DFT results

Within WC, TaCoSi (space group Pnma) is found to have a D(E) averaged from about 0.4 eV below to about 0.4 eV above E_F of 0.462 states/eV per atom.
La5Ag4Zn (space group P4/mmm) was studied in r²SCAN, where its mean atomic volume equals 27.5 Å^3/atom.
Within SOGGA, MgBi₂O₆ (space group Cmmm) is found to have an energy relative to the P42/mnm ordering of 51.25 meV atom⁻¹.
BaSiO3 (space group P212121) (-2.4% biaxial strain in the (001) plane) was studied in PET-OMAD-S (machine-learned potential), where its total energy per atom referenced to zero strain equals 7.442 meV atom⁻¹ and its average in-plane stress (tensile positive) equals -3.154 GPa.
Within HSE06, RbMgCrCl₆ (space group P312) (AFM, alternating (101̄0) planes) is found to have a largest single-site spin moment (m_max) of 2.959 μ_B.
Within vdW-DF3-opt1, Pd₂S₃ (space group R3̄m) is found to have a D(E) averaged from about 0.2 eV below to about 0.2 eV above E_F of 0.552 states/eV per atom.
In₃SiN (space group Cmcm) was studied in MACE-MPA-0 (machine-learned potential), where its minimum optical phonon frequency ω_min at the Γ point (imaginary modes negative) equals -51.09 1/cm.
ZnSnCl₆ (space group R3̄) (ε_biax = +1.5% in the (0001) plane) was studied in r²SCAN, where its mean atomic volume equals 23.6 Å^3/atom.
Within PET-OMat-S+D3(BJ) (machine-learned potential), HfSn₃S₈ (space group P3m1) is found to have a mean atomic volume of 22.5 Å^3/atom.
Ni₁₂AlP₃ (space group P4/mmm) (at a pressure of 12 GPa) was studied in LDA, where its D(E) averaged from about 0.4 eV below to about 0.4 eV above E_F equals 0.704 states/eV per atom.
Within r²SCAN+rVV10, TaCoNiAl₅ (space group Pmm2) is found to have an E_f of -0.32 eV per atom.
C₆H₁₁NSe₅ (space group P1) (at a pressure of 8 GPa) was studied in HSE06+D3, where its lattice parameter a equals 5.709 Å, its b equals 6.589 Å, its unit-cell edge length c equals 6.671 Å, its D_calc equals 3.622 g/cm³, its mean distance to the closest neighbouring atom equals 1.264 Å and its minimum distance from H to its nearest neighbors equals 1.031 Å.
chalcopyrite silver gallium ditelluride was studied in r²SCAN, where its mean atomic volume equals 30.6 Å^3/atom. When it is measured, the volume is 29.51 Å³/atom (diffraction).
A15 Cr₃Ge (ε_biax = -3% in the (111) plane) was studied in MS-B86bl (remark: doubtful: the average over energy may be far from the value at the Fermi level itself, and can even change the other way), where its D(E) averaged from about 0.2 eV below to about 0.2 eV above E_F equals 0.696 states/eV per atom.
Within PBE+U, K₅FeO₄ (space group Pmmn) is found to have a mean atomic volume of 20.6 Å^3/atom.
ZrMnGe (space group I4/mmm) was studied in PBEsol, where its total magnetic moment per atom equals 0.58 Bohr magnetons per atom.
Ni2CoGe (space group F-43m) was studied in LDA, where its E_f equals -0.22 eV per atom.
HfSnSe2Te2 (space group P3m1) (at 1.5 GPa) was studied in r²SCAN+D3(BJ), where its lattice parameter a equals 3.873 Å, its unit-cell edge length c equals 25.28 Å, its D_calc equals 7.185 g/cm³, its mean distance to the closest neighbouring atom equals 2.775 Å, its minimum distance from Hf to its nearest neighbors equals 2.683 Å and its distance from Hf to its farthest first-shell neighbor equals 2.855 Å.
Within r²SCAN+D3(BJ), ZrSnPt₃Se₁₀ (space group P3m1) (under biaxial strain of +1.6% in the (0001) plane, other dimensions fixed) is found to have a D(E) averaged from about 0.4 eV below to about 0.4 eV above E_F of 0.153 states/eV per atom, a total energy per atom referenced to zero strain of 6.803 meV atom⁻¹ and an average in-plane stress (tensile positive) of 2.883 GPa.
CaZrSiGeO₇ (space group P1) was studied in HSE06, where its mean atomic volume equals 13.0 Å^3/atom.
Within PBEsol, Ca₂Ir₄ZnGa₃ (space group P4̄m2) is found to have a minimum optical phonon frequency ω_min at the Γ point (imaginary modes negative) of 36.26 1/cm.
Ca3NiMnO6 (space group R-3c) (-3.6% biaxial strain in the (11-20) plane) was studied in HSE06 (remark: not the ground state), where its largest single-site spin moment (m_max) equals 2.859 μ_B and its median optical excitation energy equals 9.736 eV. In experiments on unstrained Ca3NiMnO6 (R-3c), the ordered moment is 2.2 μB (for Mn, neutron powder diffraction).
In5BiS9 (space group Cm) was studied in r²SCAN+D3(BJ) (remark: doubtful), where its harmonic mean of the directional hole effective masses equals 1.287 mₑ.
Mn₂GeBr₆ (space group C2/m) was studied in optB88-vdW+U, where its largest single-site spin moment (m_max) equals 4.605 μ_B.